{"formula": "Mg5CaAs4 (11-20) surface", "sg": "P-3m1, trigonal", "case": "8.6 Å thin film", "xc": "SG4", "remark": "doubtful: it includes the strain energy of another functional's geometry", "E_surf [J/m²]": 0.9}
{"formula": "orthorhombic MgGeN2", "sg": "Pna21", "case": "Ir substituting for Ge, 1 in 8", "xc": "MS2", "net spin magnetisation per cell [μ_B]": 1, "maximum site-projected spin moment [μ_B]": 0.421}
{"formula": "YCuSb2", "sg": "P4/nmm", "case": "(100) surface, 8.5 Å film", "xc": "rev-vdW-DF2", "work function φ [eV]": 4.3}
{"formula": "Zr5ScN6", "sg": "C2/m, monoclinic", "case": "substitutional C impurity at the N site (site 1 of 2), on 1 of 18 sublattice sites", "xc": "GAM", "D(E) averaged from about 0.4 eV below to about 0.4 eV above EF [states/eV per atom]": 0.305}
{"formula": "Pd6NbSc", "sg": "P4/mmm, tetragonal", "case": "substitutional Pt impurity at the Pd site (next to 4 Nb and 8 Pd), on 1 of 24 sublattice sites", "xc": "N12", "substitutional energy [eV]": -0.4}
{"formula": "cubic ZnO2", "case": "substitutional Pd impurity at the Zn site, on 1 of 16 sublattice sites", "xc": "optPBE-vdW", "net spin magnetisation per cell [μ_B]": 1.998, "maximum site-projected spin moment [μ_B]": 1.176}
{"formula": "RuSrPF", "sg": "P4/nmm, tetragonal", "xc": "PET-MAD-S 1.6 (machine-learned potential)", "V/N [Å³ per atom]": 17}
{"formula": "WIr2Ga", "case": "(110) film, about 10 Å thick, with Al for the outermost Ga", "xc": "r²SCAN", "work function φ [eV]": 4.8}
{"formula": "ordered PbSe0.5Te0.5", "sg": "Pm, monoclinic", "case": "substitutional Sb impurity at the Te site (site 3 of 3), on 1 of 6 sublattice sites", "xc": "r2SCAN+rVV10", "theoretical largest energy gap near the Fermi level [eV]": 0.371, "theoretical E_LUMO − E_HOMO [eV]": 0.000, "experimental value": "undoped PbSe0.5Te0.5 (alloy, Fm-3m): band gap 0.3 eV (300 K, optical gap)"}
{"formula": "AgBa5 (110) surface", "sg": "P4/mmm, tetragonal", "case": "11.7 Å thin film", "xc": "r²SCAN", "E_surf [J/m²]": 0.3}
{"formula": "NiCo5Se8", "sg": "I-4m2, tetragonal", "xc": "PBEsol+DMFT", "largest local d moment surviving at long times in the paramagnet [μ_B]": 0.525, "maximum equal-time d-shell moment [μ_B]": 1.576}
{"formula": "Ir2Cu3Al5", "sg": "C2/m", "case": "neutral Ir interstitial, 30-atom cell", "xc": "DFT-LDA", "D(E) averaged from about 0.4 eV below to about 0.4 eV above EF [states/eV per atom]": 0.325}
{"formula": "Ga2Ni2Sr", "case": "(101)-oriented slab, film thickness ~12 Å, plane indexed on the ordered lattice, Al replacing the outermost Ga atoms", "xc": "GGA-PBEsol", "work function φ [eV]": 4.1}
{"formula": "WTaSi4", "sg": "C2/m, monoclinic", "xc": "BLYP", "D(E) averaged from about 0.4 eV below to about 0.4 eV above EF [states/eV per atom]": 0.251}
{"formula": "YCu2Ga2", "sg": "P4/nmm", "xc": "PET-OMat-S (machine-learned potential)", "elastic stiffness constant C44 [GPa]": 41.86, "polycrystalline Poisson's ratio ν (Hill average)": 0.335, "longitudinal wave velocity of the polycrystalline aggregate [km/s]": 4.455, "transverse sound velocity vt of the polycrystalline aggregate [km/s]": 2.220, "Debye temperature (elastic) [K]": 287.4}
{"formula": "AuRhNb", "sg": "I4mm, tetragonal", "case": "neutral Rh-on-Au antisite defect, vs. pure elements, 27 atoms/cell", "xc": "PET-MAD-S 1.6 (machine-learned potential)", "ΔEf [eV]": -0.3}
{"formula": "PtSrBaO3", "sg": "C2/m, monoclinic", "xc": "HSE", "theoretical electronic band gap [eV]": 2.1}
{"formula": "In3Hg2ZnBa6", "sg": "Immm, orthorhombic", "xc": "GGA-PBEsol", "longitudinal wave velocity of the polycrystalline aggregate [km/s]": 2.735, "transverse sound velocity vt of the polycrystalline aggregate [km/s]": 1.584, "Debye temperature (elastic) [K]": 159.9}
{"formula": "AlBN2 (11-20) surface", "sg": "R3m, rhombohedral", "case": "5.7 Å thin film", "xc": "LAK", "electron affinity [eV]": 2.4}
{"formula": "NbSeSI2", "sg": "P-1", "case": "sheet, 1 layer", "xc": "rVV10", "electron affinity [eV]": 4.0}
{"formula": "VCa2N3", "sg": "Cmc21, orthorhombic", "case": "substitutional As impurity at the N site (4-fold site), on 1 of 18 sublattice sites", "xc": "M05-2X", "theoretical largest energy gap near the Fermi level [eV]": 5.480, "theoretical E_LUMO − E_HOMO [eV]": 5.480}
{"formula": "InBi2Te4", "sg": "R-3m", "case": "neutral Bi interstitial, 28-atom cell", "xc": "r2SCAN+D3(BJ)", "largest atomic shift in the host crystal [Å]": 0.327}
{"formula": "Sc2Ga8Al", "sg": "P4/mmm", "case": "neutral Al-on-Ga antisite (site 3 of 3), 44-atom cell, from the pure elements", "xc": "PET-OMAD-S (machine-learned potential)", "ΔEf [eV]": 0.1}
{"formula": "Ba3W2O9", "sg": "R-3c", "case": "Gd substituting for W, 1 in 4", "xc": "PBEsol+SOC", "net spin magnetisation per cell [μ_B]": 3.958, "maximum site-projected spin moment [μ_B]": 6.687, "largest orbital moment magnitude on any atom [μ_B]": 0.006}
{"formula": "GaZnAgS3", "sg": "Cm, monoclinic", "xc": "HSE", "a-axis lattice constant [Å]": 12.99, "b-axis lattice constant [Å]": 3.820, "c lattice constant [Å]": 5.688, "ρ_calc [g/cm^3]": 4.433, "average nearest-neighbor distance ⟨dNN⟩ [Å]": 2.325, "lattice parameter β (conventional cell) [°]": 115.9}
{"formula": "RhZrMg (100) surface", "sg": "P4/nmm, tetragonal", "case": "16.2 Å thin film", "xc": "HSE12s", "D(E) averaged from about 0.2 eV below to about 0.2 eV above EF [states/eV per atom]": 0.487}
{"formula": "SnTlAgF6", "sg": "P312, trigonal", "case": "neutral Li at an interstitial site, 27-site supercell", "xc": "r²SCAN", "net spin magnetisation per cell [μ_B]": 1, "maximum site-projected spin moment [μ_B]": 0.186}
{"formula": "δ-Ni2Al3", "case": "substitutional Pb impurity at the Al site (11-fold site), on 1 of 18 sublattice sites", "xc": "MS-PBEl", "D(E) averaged from about 0.4 eV below to about 0.4 eV above EF [states/eV per atom]": 0.271}
{"formula": "Ba2BiNbO6", "sg": "C2/m", "case": "(010) surface, 6.0 Å film", "xc": "r2SCAN+rVV10", "theoretical min. direct gap [eV]": 3.461, "experimental value": "Ba2BiNbO6 (double perovskite, R-3): smallest direct gap 3.24 eV (film, UV-vis transmission and reflection)"}
{"formula": "MnS2O6F2", "sg": "P-3", "xc": "HSE06+D3(BJ)", "magnetic moment per atom [μB/atom]": 0.5}
{"formula": "In6Ga3BP4As6", "sg": "C2", "xc": "GGA-PBEsol", "remark": "doubtful: it relaxed to a cell whose proportions differ from the given one's by over 8%", "mixing energy relative to In3Ga2P2As3 and In3B2P2As3 in the Imm2 structure [meV atom⁻¹]": -3.531}
{"formula": "NiY2Mg", "sg": "P4/mmm, tetragonal", "case": "neutral Mg-on-Ni antisite defect, vs. pure elements, 32 atoms/cell", "xc": "r2SCAN+rVV10", "ΔEf [eV]": 0.8}